Calculations on a (0001) slab of hexagonal Na3P [P6_3/mmc, No. 194] (13.3 Å thick layer) with DFT (PBE) yield an ionisation energy of 2.66 eV.
Calculations on a sheet of MnSb2F12 [P-1] (2 layers) with r²SCAN+rVV10 yield an ionisation energy of 8.39 eV.
Calculations on a (10-10) thin film of AlCu (~7 Å thick ({211} of the parent cubic lattice)) with DFT (PBEsol) yield a calculated electronic band gap of 0.00 eV.
With r²SCAN+rVV10, we obtain for MoSeTe [Cm] an average volume per atom of 23.3 A^3/atom.
With DFT (PBE), we obtain for neutral antisite Sn on the Ge sublattice (Sn(Ge)) (site 2 of 5) in Ge5SnN8 [Pm, No. 6] (28-atom host supercell) a calculated largest gap near E_F of 1.299 eV and a calculated gap between the highest occupied and lowest unoccupied levels of 1.299 eV.
Calculations on the (100) surface of Nb3V [Pmma] (6.4 Å film) with DFT (PBE) (remark: doubtful: it includes the strain energy of another functional's geometry) yield a surface energy of 2.46 J/m2.
With TPSS, we obtain for Al2In2Sb3N [Cmm2, No. 35] an average volume per atom of 26.0 A^3/atom.
Calculations on Al3GaSb4 [P-43m, No. 215] with PBE0 yield a calculated electronic band gap of 1.83 eV.
With PET-OMat-S (machine-learned potential), we obtain for Zr2SnGeSi2N8 [Pm, No. 6] (remark: doubtful: the cell and its end members may not have kept one structure) a ΔE_mix vs. Pm Sn3GeSi2N8 and Pm Zr3GeSi2N8 of -4.609 meV/atom.
Calculations on a (010) slab of BaZn2As2 [Pnma, No. 62] (8.4 Å thick layer) with HSE06 hybrid DFT yield an E_vac − E_CBM of 2.54 eV.
With DFT (PBEsol), we obtain for a (010) slab of TlVO3 [Pbcm, No. 57] (5.5 Å thick layer) an ionisation energy of 7.11 eV.
Calculations on hexagonal LiO with r²SCANh yield a calculated largest gap near E_F of 3.745 eV and a calculated gap between the highest occupied and lowest unoccupied levels of 3.745 eV. In experiments on it, the optical gap is 3.0 eV (powder, 295 K, UV/Vis diffuse reflectance).